Computed values

compound & space group & system & theory & remark & result & measured \\
\hline
baryte (BaSO$_{4}$) & - & - & B3LYP & - & electronic dielectric constant 2.58 & - \\
monoclinic ZnAs$_{2}$ & - & geometry optimized with r2SCAN & B3LYP & - & calculated minimum direct band gap 1.27 eV & band gap 1.05 eV (a direct gap, at an unstated temperature, from exciton absorption spectra) \\
wurtzite BeO & P63mc & on the r2SCAN structure & PBEsol & on the structure from r²SCAN & electronic dielectric constant 3.13 & electronic permittivity 3 (wurtzite) \\
C15 Ru$_{2}$La & Fd-3m, No. 227 & - & HSE06 & - & magnetic moment per atom 0.58 Bohr magnetons per atom & - \\
TaCl5 & C2/m & - & HSE06 & - & length of lattice vector a 20.366 Å; b lattice parameter 18.928 Å; c lattice constant 6.678 Å; lattice angle β 91.27 degrees & - \\
wurtzite AlN & P63mc & on the r2SCAN structure & B3LYP & - & calculated minimum direct band gap 6.22 eV & band gap 6.28 eV \\
Ba$_{4}$Ge$_{3}$S$_{9}$Cl$_{2}$ & P6$_{3}$, No. 173 & at the r2SCAN+rVV10 geometry & LAK & - & calculated VBM–CBM gap 3.36 eV & band gap 2.91 eV (hexagonal) \\
beta-GaS & - & - & r²SCANh & - & polycrystalline shear modulus G 17.1 GPa; E (polycrystalline average) 42.2 GPa; Poisson's ratio of a randomly oriented polycrystal 0.229; c$_{11}$ 120 GPa; c$_{12}$ 30.5 GPa; c$_{13}$ 5.0 GPa & C11 157 GPa (β, single crystal, Brillouin scattering), C12 35.7 GPa (single crystal), C13 15 GPa (295 K, ultrasound) \\
rhodochrosite (manganese carbonate) & R-3c & - & BEEF-vdW & - & polycrystalline shear modulus G 40.6 GPa; E (polycrystalline average) 106 GPa; Poisson's ratio of a randomly oriented polycrystal 0.305; c$_{11}$ 181 GPa; c$_{12}$ 75.8 GPa; c$_{13}$ 56.3 GPa & C11 224 GPa (Brillouin scattering), C12 93 GPa (Brillouin scattering), C13 76 GPa (Brillouin scattering) \\
orthoferrite FeSmO$_{3}$ & Pnma, No. 62 & - & optB88-vdW & - & mean atomic volume 11.7 Å³/atom & volume 11.63 Å³/atom (diffraction) \\
C14 ZrAl2 & P63/mmc & - & SCAN & - & formation energy -0.59 eV/atom & formation enthalpy -162 kJ/mol (Knudsen effusion) \\
Ni$_{3}$P & I-4, No. 82 & - & r²SCAN-L & - & length of lattice vector a 8.939 Å; c lattice constant 4.368 Å & a = 8.955 Å (Ni3P type, 298 K, powder XRD) \\
francisite (BiCu$_{3}$O$_{8}$Se$_{2}$Cl) & - & at the r2SCAN+rVV10 geometry & PBEsol & on the structure from r²SCAN+rVV10 & electronic dielectric constant 6.46 & - \\
TiCoO$_{3}$ & R-3, No. 148 & at the r2SCAN+U geometry & r²SCANh & - & calculated minimum direct band gap 2.95 eV & - \\
Na$_{2}$MgC$_{2}$O$_{6}$ & R-3, No. 148 & - & rev-vdW-DF2, Reuss's bound, as under hydrostatic pressure & - & K$_{0}$ 69 GPa & bulk modulus 68.6 GPa (single crystal, synchrotron single-crystal XRD in a diamond-anvil cell) \\
monoclinic perovskite MnBiO$_{3}$ & C2/c, No. 15 & - & RPBE & - & length of lattice vector a 9.742 Å; b lattice parameter 5.720 Å; c lattice constant 9.925 Å; lattice angle β 109.60 degrees & a = 9.541, b = 5.613, c = 9.863 Å (polycrystal, 300 K, neutron powder diffraction, on the paper's own axes) \\
green phase CuGd$_{2}$BaO$_{5}$ & - & - & r²SCAN+D4 & in its own antiferromagnetic order & magnetic moment per atom 0.00 Bohr magnetons per atom & - \\
In2Te3 & Imm2 & - & vdW-DF2 & - & formation energy -0.32 eV/atom & In2Te3 (F-43m): formation enthalpy -191.7 kJ/mol, or -0.3974 eV/atom \\
cubic BaF$_{2}$ & Fm-3m, No. 225 & - & LDA & - & calculated minimum direct band gap 6.93 eV & smallest direct gap 11.0 eV (fluorite, single crystal, Γ15-Γ1 interband transition, above exciton peak, reflection spectra) \\
alpha-As2Te3 & C2/m & - & SCAN & - & mean atomic volume 29.6 Å³/atom & volume 28.45 Å³/atom (diffraction) \\
zinc-blende InSb & F-43m, No. 216 & - & revPBE & - & length of lattice vector a 6.694 Å & a = 6.479 Å (zincblende) \\
TiCu$_{2}$Rb$_{2}$S$_{4}$ & P4$_{2}$/mcm, No. 132 & - & r²SCAN+rVV10 & - & calculated minimum direct band gap 2.05 eV & - \\
CsLiSO4 & Pnma & - & BLYP & - & mean atomic volume 17.8 Å³/atom & volume 16.25 Å³/atom (diffraction) \\
honeycomb IrNa$_{2}$O$_{3}$ & - & - & HSE06 & - & calculated VBM–CBM gap 1.06 eV & band gap 0.34 eV (monoclinic layered honeycomb, single crystal, 130 K, angle-integrated photoemission with in-situ potassium deposition) \\